First-principles data

At the rVV10 level, A15 V3Ge (-0.5% strain applied along the [001] axis) shows a volume per atom of 13.6 Å3/atom. Experiment gives unstrained V3Ge (Pm-3n) a volume of 13.65 Å³/atom (diffraction).

At the r2SCAN+D3(BJ) level, SnGeSe4 (C2/m) (+0.75% biaxial strain in the (100) plane) shows a volume per atom of 24.8 Å3/atom.

According to r2SCAN+D3(BJ)-ATM, S3 Se1 Sn2 (P-1, triclinic) (under biaxial strain of -0.8% in the (100) plane) has a volume per atom of 24.2 Å3/atom.

At the r2SCAN+D3(BJ) level, CH4 (I-43m, cubic) (at a pressure of 2 GPa) (remark: doubtful: two programs disagree under rVV10) shows a volume per atom of 7.3 Å3/atom.

At the HSE06+D3(BJ) level, Hf1 Se1 Te1 (C2/m, monoclinic) (at a pressure of 4 GPa) shows a volume per atom of 24.1 Å3/atom.

According to DFT-PBEsol, the copper nickel oxide CuNiO2 (C2/m, monoclinic) (under biaxial strain of +0.5% in the (001) plane) has a volume per atom of 9.3 Å3/atom.

According to DFT (LDA), ScPt2In (P4/mmm) has a volume per atom of 17.0 Å3/atom.

According to SCAN, the lanthanum tin phosphide LaSnP2 (P4/mmm, tetragonal) has a volume per atom of 25.5 Å3/atom.

According to DFT (LDA), Ti2AgNiAl2 intermetallic (P-6m2, hexagonal) has a volume per atom of 14.4 Å3/atom.

According to HSE06+D3, Al4Se3SCl4 (P3m1) has a volume per atom of 26.0 Å3/atom.

At the DFT (r2SCAN) level, the copper arsenide Cu2As (Fm-3m, cubic) shows a volume per atom of 15.1 Å3/atom. As measured, Cu2As (P4/nmm) has a volume of 14.21 Å³/atom (diffraction).

According to r2SCAN+SOC, LaAg2Au2 intermetallic (Immm, orthorhombic) has a volume per atom of 21.6 Å3/atom.

At the r2SCAN+SOC level, Cu2ZnSnS4 (I-4) (+2.4% biaxial strain in the (001) plane) shows a volume per atom of 20.2 Å3/atom. Experiment gives unstrained Cu2ZnSnS4 (I-4) a volume of 20.02 Å³/atom (293 K, diffraction).

At the hybrid DFT (HSE06) level, S3 Se1 Te1 Zn5 (R3m, rhombohedral) (under biaxial strain of -1.5% in the (10-10) plane) shows a volume per atom of 21.9 Å3/atom.

At the rev-vdW-DF2 level, KIBr2 (P63/mmc) shows a volume per atom of 47.3 Å3/atom.

At the GAM level, cubic double perovskite Sr2AlTaO6 shows a volume per atom of 12.2 Å3/atom.

At the PET-OMAD-S (machine-learned potential) level, the magnesium titanium nitride MgTiN2 (R-3m, rhombohedral) shows a volume per atom of 9.7 Å3/atom.

At the r2SCAN+D3(BJ)-ATM level, Na3AgCl3Br (Pm-3m) shows a volume per atom of 22.3 Å3/atom.

At the DFT (r2SCAN) level, wurtzite GeC (P63mc) shows a volume per atom of 11.9 Å3/atom.

According to hybrid DFT (HSE06), MgLa2Y intermetallic (P4mm, tetragonal) (under biaxial strain of +0.8% in the (001) plane) has a volume per atom of 33.8 Å3/atom.

According to r2SCANh+SOC, the lanthanum tantalum oxide LaTaO4 (I41/a, tetragonal) (under biaxial strain of +2.4% in the (001) plane) has a volume per atom of 14.5 Å3/atom. Experimentally, unstrained LaTaO4 (Cmc21) has a volume of 13.63 Å³/atom (diffraction).

According to AM05, the aluminum antimonide AlSb (under biaxial strain of +0.75% in the (110) plane) has a volume per atom of 29.6 Å3/atom. Experimentally, unstrained AlSb (F-43m) has a volume of 28.86 Å³/atom (diffraction).

According to DFT-PBEsol, La2MgCd intermetallic (P4/mmm, tetragonal) has a volume per atom of 29.3 Å3/atom.

At the DFT (r2SCAN) level, the calcium cadmium oxide Ca2CdO3 (Immm, orthorhombic) shows a volume per atom of 13.5 Å3/atom.

At the TPSS level, the lanthanum cobalt hydride LaCoH6 (R-3m, rhombohedral) shows a volume per atom of 8.2 Å3/atom.

At the DFT (r2SCAN) level, Ge1 Si1 (P-6m2, hexagonal) shows a volume per atom of 21.3 Å3/atom.

According to DFT (r2SCAN), TiTaNbRu3 intermetallic (P3m1, trigonal) has a volume per atom of 15.3 Å3/atom.

According to DFT (r2SCAN), Ni5Ag3 (Cmmm) has a volume per atom of 13.0 Å3/atom.

According to SOGGA, B31 NiSi has a volume per atom of 11.7 Å3/atom. Experimentally, it has a volume of 12.09 Å³/atom (diffraction).

At the N12 level, Ti3Sn (P4/mmm) shows a volume per atom of 17.4 Å3/atom.

According to hybrid DFT (HSE06), F1 O1 Y1 (P4/nmm, tetragonal) has a volume per atom of 11.6 Å3/atom. Measurements on F1 O1 Y1 (R-3m) find a volume of 13.10 Å³/atom (diffraction).

At the SevenNet-0 (machine-learned potential) level, the lanthanum tin oxide La3SnO (Pm-3m, cubic) (under biaxial strain of +0.8% in the (001) plane) shows a volume per atom of 26.3 Å3/atom.